First-principles data

## LuGa3 (Pm-3m)
rev-vdW-DF2 results
elastic constant C44: 39.43 GPa
Poisson's ratio (Hill average): 0.266
longitudinal speed of sound in a polycrystal: 3.724 km/s
transverse speed of sound in a polycrystal: 2.103 km/s
elastic Debye temperature: 264.1 K
measured: Debye temperature = 232 K (cubic AuCu3-type, single crystal, calorimetric, specific heat)

## GaAlPSb (P3m1)
GGA-PBEsol results
remark: doubtful
elastic constant C44: 26.86 GPa
Poisson's ratio (Hill average): 0.272
Vickers hardness (empirical estimate): 5.076 GPa
longitudinal speed of sound in a polycrystal: 5.039 km/s
transverse speed of sound in a polycrystal: 2.821 km/s
elastic Debye temperature: 321.8 K